DFT results

According to DFT-PBEsol, rhombohedral germanium(II) telluride (-0.8% biaxial strain in the (11-20) plane) (remark: without LO-TO splitting) has a top zone-centre optical mode of 120 cm⁻¹. Experiment gives unstrained GeTe (rhombohedral, R3m) a highest zone-centre phonon of 123 cm⁻¹ (A1 mode, Raman).
At the PBE+D3(BJ) level, trigonal NbWTa₂Se₈ (P3m1, #156) (remark: doubtful) shows a DOS within ~0.4 eV of EF of 0.532 states/eV per atom.
According to DFT-r2SCAN, Cu2PbO2 (C2/c) (+3.38% shear strain between [001] and [010]) has a calculated bandgap of 0.86 eV. In experiments on unstrained Cu2PbO2 (C2/c), the band gap is 1.7 eV (powder, optical measurement).
According to DFT-PBEsol, a sheet of Sn₂ZrHfSe₈ (-2.4% uniaxial strain in its plane, at right angles to a shortest lattice vector) has a lattice parameter a of 7.537 Å, a unit-cell parameter b of 12.94 Å, a mean nearest-neighbor separation of 2.675 Å, an out-of-plane distance between the outermost atoms of 3.205 Å, a shortest Se–X distance (X in the first shell) of 2.659 Å and a d_max from Se to its first coordination shell of 2.744 Å.
According to DFT-PBEsol, trigonal Ca₂BaSb₂ (P-3m1, #164) has a cell volume per atom of 37.7 Å³ per atom.
According to SevenNet-l3i5 (machine-learned potential), Ag3Sb (Pmm2) (-0.8% uniaxial strain along [100]) (remark: doubtful: it relaxed to a cell whose proportions differ from the given one's by over 8%) has a cell volume per atom of 20.3 Å³ per atom. When unstrained Ag3Sb (Pmm2) is measured, the volume is 18.69 Å³/atom (diffraction).
According to DFT-PBE, monoclinic Ru₂TiHfO₈ (P2/m, #10) has a cell volume per atom of 11.3 Å³ per atom.
According to WC, ZnSiTe3 (R3c) has an isotropic shear modulus μ (Hill approximation) of 14.42 GPa, a Young's modulus (Voigt–Reuss–Hill average) of 40.15 GPa, an elastic tensor component C11 of 87.60 GPa, an elastic tensor component C12 of 55.51 GPa, an elastic tensor component C13 of 44.83 GPa and an elastic tensor component C33 of 93.19 GPa.